DFT results

Q: What does PBEsol give for LuMo5 in P4/mmm (+0.5% uniaxial strain along [100])?
A: The average volume per atom is 17 Å3/atom.

Q: What does LDA give for ordered In$_{0.5}$Al$_{0.5}$Sb in R3m, rhombohedral (-0.75% biaxial strain in the (0001) plane)?
A: The average volume per atom is 31 Å3/atom.

Task: estimate the r2SCAN result for TiNH in F$\bar{4}$3m, cubic.
Answer: average volume per atom 8 Å3/atom

Task: estimate the SevenNet-0 (machine-learned potential) result for ordered In$_{0.5}$Al$_{0.5}$N in R$\bar{3}$m, rhombohedral.
Answer: average volume per atom 11 Å3/atom

Q: What does r2SCAN give for B35 iron germanide?
A: The average volume per atom is 15 Å3/atom.
Experiment gives FeGe (P213) a volume of 12.89 Å³/atom (diffraction).

Task: estimate the PBEsol result for Zn$_{2}$CdMgO$_{4}$ in R3m, rhombohedral.
Answer: average volume per atom 13 Å3/atom

Task: estimate the MACE-MPA-0+D3(BJ) (machine-learned potential) result for half-Heusler BiRhZr.
Answer: average volume per atom 22 Å3/atom

Task: estimate the vdW-DF3-opt1 result for Cs$_{2}$RbAs in Fm$\bar{3}$m, cubic.
Answer: average volume per atom 39 Å3/atom

Q: What does HSE12s+SOC give for InIr$_{2}$W in P4/mmm, tetragonal?
A: The average volume per atom is 16 Å3/atom.

Task: estimate the PET-MAD-S 1.6 (machine-learned potential) result for chalcopyrite copper aluminum disulfide.
Answer: average volume per atom 18 Å3/atom
Measurements on it find a volume of 18.38 Å³/atom (diffraction).

Q: What does SevenNet-0 (machine-learned potential) give for GaCu$_{2}$BO$_{4}$ in I$\bar{4}$, tetragonal?
A: The average volume per atom is 10 Å3/atom.

Task: estimate the optB88-vdW result for Lu2Ti2O7 in C2/m (+3% uniaxial strain along [001]).
Answer: average volume per atom 15 Å3/atom